DFT results

| compound | symmetry | functional | remark | heat of formation [eV per atom] | experiment |
|---|---|---|---|---|---|
| monoclinic C4HfNb2Ti | P2/m, no. 10 | PET-OMat-S (machine-learned potential) | - | -0.75 | - |
| trigonal OSc2 | P-3m1, no. 164 | revTPSS | - | -2.00 | - |
| famatinite (Cu3S4Sb) | - | LDA | doubtful: it includes the strain energy of another functional's geometry | -0.33 | formation enthalpy = -248 kJ/mol (powder, 298 K, EMF) |
| AgTl3P2Se2 | P-4m2 | LDA | - | 0.04 | - |